Calculated properties

When ZnGa2O4 (Fd-3m) is measured, a = 8.334 Å (spinel, single crystal, 298 K). Within LAK, cubic spinel zinc gallate is found to have a lattice constant a of 8.415 Å.

Measurements on ZnSnP2 (I-42d) find a = 5.652, c = 11.305 Å (chalcopyrite, 298 K). chalcopyrite zinc tin phosphide (I-42d) was studied in HSEsol, where its lattice constant a equals 5.618 Å and its lattice constant c equals 11.243 Å.

Experiment gives NaH (Fm-3m) a = 4.88 Å (rock salt, X-ray diffraction). rock-salt sodium hydride was studied in BEEF-vdW, where its lattice constant a equals 4.848 Å.

Experiment gives CdFe2O4 (Fd-3m) a = 8.705 Å (spinel). cadmium ferrite (CdFe2O4) was studied in r2SCAN meta-GGA, where its lattice constant a equals 8.710 Å.

In the lab, CsErZnTe3 (Cmcm) shows a = 4.36, b = 16.706, c = 11.534 Å (153 K, diffraction, on the paper's own axes). CsErZnTe3 (Cmcm) was studied in PBE+D3, where its lattice constant a equals 4.334 Å, its lattice constant b equals 16.724 Å and its lattice constant c equals 11.472 Å.

In the lab, LaRh2 (Fd-3m) shows a = 7.646 Å (C15, X-ray diffraction). C15 LaRh2 (Fd-3m) was studied in MS2, where its lattice constant a equals 7.595 Å.

Measurements on MnSi (P213) find a = 4.556 Å (diffraction). FeSi-type manganese monosilicide was studied in MS2, where its lattice constant a equals 4.493 Å.

Measurements on Ga2O3 (C2/m) find a = 4.982, c = 13.433 Å (298 K, on the paper's own axes). beta-gallium oxide was studied in r2SCAN meta-GGA, where its lattice constant a equals 12.276 Å, its lattice constant b equals 3.045 Å, its lattice constant c equals 5.817 Å and its cell angle β equals 103.77 degrees.

As measured, YbIn3 (Pm-3m) has a = 4.616 Å (ordered Cu3Au type). Within r2SCAN+D4, YbIn3 (Pm-3m) is found to have a lattice constant a of 4.585 Å.

Experiment gives CoNb2O6 (Pbcn) a = 14.148, b = 5.712, c = 5.045 Å (diffraction, on the paper's own axes). CoNb2O6 (Pbcn) was studied in r2SCANh, where its lattice constant a equals 14.107 Å, its lattice constant b equals 5.719 Å and its lattice constant c equals 5.027 Å.

In experiments on PtTe (R-3m), a = 3.953, c = 19.794 Å (single crystal, 200 K, single-crystal X-ray diffraction). Within GGA-PBE, PtTe (R-3m) is found to have a lattice constant a of 4.016 Å and a lattice constant c of 20.561 Å.

In experiments on BaSnS2 (P21/c), a = 6.092, b = 12.162, c = 6.246 Å (monoclinic, P21/c setting, powder XRD, on the paper's own axes). BaSnS2 (P21/c) was studied in r2SCAN+D3, where its lattice constant a equals 6.104 Å, its lattice constant b equals 12.172 Å, its lattice constant c equals 6.265 Å and its cell angle β equals 97.08 degrees.